PbCd2SeTe2 (Cm) by PBEsol → energy of formation -0.33 eV per atom
Ta3CN2 (P-6m2), O substituting for N (site 1 of 2), 1 in 16 by PBEsol → substitution energy -1.39 eV
IrPdCoNiSi2 (Pmm2) by PBEsol → bulk modulus 242 GPa
Cu4ZnCdO8 (F-43m) by HSE06 → calculated band gap 1.32 eV
HfN(10-10) (P6_3/mmc), film thickness 8.1 Å by r2SCAN → work function 3.93 eV [experiment: HfN (Fm-3m): work function 3.7 eV]
Co7Cu2Ag (Amm2) by r2SCAN → energy of formation 0.16 eV per atom
Ga3AlN4 (Fmm2), neutral N vacancy (site 1 of 4), 32-atom cell, from the pure elements by LDA (remark: doubtful: it includes the strain energy of another functional's geometry) → defect formation energy 4.63 eV
K3H2F (Immm), (100) surface, 9.7 Å film by HISS → calculated band gap 3.85 eV
Sr2Ti2AsSbOF2 (I4mm), Cl atom occupying an O lattice site, 1-in-4 replacement by HSE06 → density of states within about 0.4 eV of the Fermi level 0.209 states/eV per atom
Sr3Cu2O5 (Immm), F atom occupying an O lattice site (site 2 of 3), 1-in-25 replacement by HISS → density of states within about 0.4 eV of the Fermi level 0.138 states/eV per atom
ScRh2Pt (P4/mmm), Ti atom occupying a Sc lattice site, 1-in-8 replacement by PBEsol → density of states within about 0.4 eV of the Fermi level 0.854 states/eV per atom
GdCrO3 (Pnma), (100) surface, 11.0 Å film by rMS-RPBEl (remark: not the ground state) → net moment 2.00 μB per atom
La3Al2I2 (P-1), Si substituting for Al (3-fold site), 1 in 8 by r2SCAN → density of states within about 0.4 eV of the Fermi level 0.601 states/eV per atom
Mg4LaZn8 (C2/m), Mn atom occupying a Mg lattice site, 1-in-8 replacement by vdW-DF (remark: doubtful: it includes the strain energy of another functional's geometry) → substitution energy 0.47 eV
CsRhSe2(11-20) (P-3m1), film thickness 7.7 Å by rev-vdW-DF2 (remark: doubtful: it includes the strain energy of another functional's geometry) → surface energy 0.58 J/m²
Ge5Si(100) (C2/m), 11.9-Å-thick slab passivated with hydrogen by LDA (remark: doubtful: it includes the strain energy of another functional's geometry) → surface energy relative to the bulk and H2 molecules 0.281 J/m²
TiSn3S4Te4 (C2), Bi atom occupying a Sn lattice site (next to 2 S and 4 Te), 1-in-6 replacement by HSE06 → density of states within about 0.4 eV of the Fermi level 0.220 states/eV per atom
Mg6CdZnS8 (P4/mmm) by evGW@r2SCAN → calculated widest gap near the Fermi level 1.483 eV, calculated gap between filled and empty levels 1.483 eV
HgGeF6 (R-3), Zn atom occupying a Hg lattice site, 1-in-4 replacement by r2SCAN → substitution energy -2.71 eV
MgTe(100) (P4_2/mnm), film thickness 3.9 Å by PET-OMat-S+D3(BJ) (machine-learned potential) → surface energy 0.35 J/m²
Hf4C2SbAs (P-6m2) by PET-MAD-S 1.6 (machine-learned potential) → lowest optical phonon at the zone centre (negative if imaginary) 68.87 cm⁻¹
Co(0001) (P6/mmm), film thickness 3.2 Å by PBEsol → density of states within about 0.2 eV of the Fermi level 1.685 states/eV per atom, spin polarisation near the Fermi level -75.07 %, largest spin moment on one atom 1.997 μB
VGe(001) (P2_13), film thickness 9.6 Å by r2SCAN → mean distance to the nearest neighbour 2.459 Å, distance between the film's outermost nuclei 8.188 Å, shortest distance between two atoms 2.369 Å
monoclinic ZrO2 (P21/c) by RS-DDH → calculated widest gap near the Fermi level 5.528 eV, calculated gap between filled and empty levels 5.528 eV [experiment: band gap 5.5 eV]
CdSe(100) (Pmmn), film thickness 10.8 Å by HISS → electron affinity 4.13 eV [experiment: CdSe (P63mc): electron affinity 4.95 eV (approximate value)]
YGe(001) (I4_1/amd), film thickness 5.3 Å by PBEsol (remark: doubtful) → density of states within about 0.2 eV of the Fermi level 0.820 states/eV per atom
ZrAu2Al (Fm-3m), (110) surface, 7.0 Å film by HSE06 → work function 4.32 eV
ordered Mg0.5Zn0.5S(010) (Pnma), film thickness 3.7 Å by HSE06 (remark: doubtful: the cells may differ in a second way, such as a distortion that only some of them made, so their differences needn't come from the stated change) → calculated band gap 4.35 eV
GdFe2B2(101) (I4/mmm), film thickness 13.4 Å by PBEsol → mean distance to the nearest neighbour 2.110 Å, distance between the film's outermost nuclei 11.57 Å, shortest distance between two atoms 1.929 Å
Ti3V2N4(001) (C2/m), film thickness 12.4 Å by PBEsol → work function 3.82 eV
YPd2Sn2 (P4/nmm) by SG4 → energy of formation -0.78 eV per atom
ordered Hf0.5Zr2.5In4 (Cmmm) by PBEsol → volume 23.0 Å³ per atom